crystal  symmetry  case  functional  remark  result  experiment
Ge2N2O  Cmc21  -0.5% uniaxial strain along [001]  LDA+SOC  -  directional harmonic mean hole mass ⟨1/mh*⟩⁻¹ 1.571 m₀  -
potassium gold arsenide (K₂AuAs)  Cmcm  -2% biaxial strain in the (001) plane  DFT-PBE  doubtful  directional harmonic mean hole mass ⟨1/mh*⟩⁻¹ 1.274 m₀  -
In4SeS3  Pm  +2.4% shear strain between [001] and [010]  WC  -  directional harmonic mean hole mass ⟨1/mh*⟩⁻¹ 0.304 m₀  -
strontium lead titanium oxide (Sr₂PbTiO₆)  P4mm  +1% uniaxial strain along [100]  GLLB-SC  -  directional harmonic mean hole mass ⟨1/mh*⟩⁻¹ 1.968 m₀  -
ramsdellite manganese dioxide  -  -  DFT-PBE  -  directional harmonic mean hole mass ⟨1/mh*⟩⁻¹ 1.765 m₀; largest atomic spin magnetic moment 2.597 Bohr magnetons  MnO2 (P42/mnm): ordered moment 2.34 μB (for Mn)
CdZnC4N4S4  I-4  -1.2% uniaxial strain along [001]  DFT-PBEsol  -  directional harmonic mean hole mass ⟨1/mh*⟩⁻¹ 3.760 m₀; total energy per atom referenced to zero strain 0.095 meV per atom; uniaxial tensile stress (negative in compression) -0.028 GPa  -
Li2TaNbO6  R3  -  DFT-PBEsol  -  directional harmonic mean hole mass ⟨1/mh*⟩⁻¹ 2.041 m₀  -
AlTaO4  Pbcn  +1% biaxial strain in the (001) plane  mBJ  -  directional harmonic mean hole mass ⟨1/mh*⟩⁻¹ 1.826 m₀  -
GeSi₁₁  Cm  -  optB88-vdW  -  directional harmonic mean hole mass ⟨1/mh*⟩⁻¹ 0.208 m₀  -
magnesium tin oxide (MgSnO₂)  P4mm  at 4 GPa  DFT (LDA)  -  directional harmonic mean hole mass ⟨1/mh*⟩⁻¹ 0.623 m₀  -
perovskite potassium tantalate  -  +0.8% biaxial strain in the (111) plane  DFT-r2SCAN  doubtful  directional harmonic mean hole mass ⟨1/mh*⟩⁻¹ 1.484 m₀  -
Ti2Pt2GeSi  R3m  +2% biaxial strain in the (11-20) plane, other dimensions held  GLLB-SC  -  directional harmonic mean hole mass ⟨1/mh*⟩⁻¹ 0.656 m₀  -
As₂Ga₄InP₃  R3m  -1% biaxial strain in the (10-10) plane  DFT-PBEsol  -  directional harmonic mean hole mass ⟨1/mh*⟩⁻¹ 0.156 m₀; total energy per atom referenced to zero strain 2.311 meV per atom; average in-plane stress (σxx + σyy)/2 (tensile > 0) -1.579 GPa  -
Ge₅Si₃  P-43m  -  DFT-r2SCAN  -  directional harmonic mean hole mass ⟨1/mh*⟩⁻¹ 0.139 m₀  -
GeO₆PbTi₂  I4mm  -3% biaxial strain in the (001) plane  PBE+rVV10L  -  directional harmonic mean hole mass ⟨1/mh*⟩⁻¹ 0.870 m₀  -
Ge2Si  P3m1  -  DFT-PBEsol  -  directional harmonic mean hole mass ⟨1/mh*⟩⁻¹ 0.087 m₀  -
GeMg₂N₄Sn  Pc  +2% biaxial strain in the (001) plane, other dimensions held  DFT-PBE  -  directional harmonic mean hole mass ⟨1/mh*⟩⁻¹ 0.467 m₀  -
AgBiBr₅Cs₂I  I4mm  at 4 GPa  DFT-PBEsol  -  directional harmonic mean hole mass ⟨1/mh*⟩⁻¹ 0.266 m₀  -
brownmillerite In₂O₅Sr₂  Ima2  -0.8% uniaxial strain along [100]  DFT-PBEsol  doubtful  directional harmonic mean hole mass ⟨1/mh*⟩⁻¹ 0.758 m₀  -
YGaN2  P3m1  on the lattice of InGaN2  DFT-PBEsol  -  directional harmonic mean hole mass ⟨1/mh*⟩⁻¹ 1.425 m₀  -
GeO₆Ti₂  C222  -  DFT-r2SCAN  -  directional harmonic mean hole mass ⟨1/mh*⟩⁻¹ 2.328 m₀  -
Pb₄SSeTe₂  C2/m  -  DFT (LDA)  doubtful  directional harmonic mean hole mass ⟨1/mh*⟩⁻¹ 0.089 m₀  -
gold lithium chloride (AuLi₂Cl₃)  Cmcm  -  DFT-PBEsol  -  directional harmonic mean hole mass ⟨1/mh*⟩⁻¹ 1.054 m₀  -
SbI₃ (antimony triiodide)  P6₃  -3.6% uniaxial strain along [11-20], other dimensions held  r2SCAN+D3(BJ)  -  directional harmonic mean hole mass ⟨1/mh*⟩⁻¹ 2.929 m₀; total energy per atom referenced to zero strain 3.545 meV per atom; uniaxial tensile stress (negative in compression) -0.757 GPa  -